First-principles data

1. monoclinic BaIn2P2 [#11]: r2SCAN+rVV10 volume 27.2 Å³ per atom; vs measured: volume = 26.92 Å³/atom (90 K, diffraction)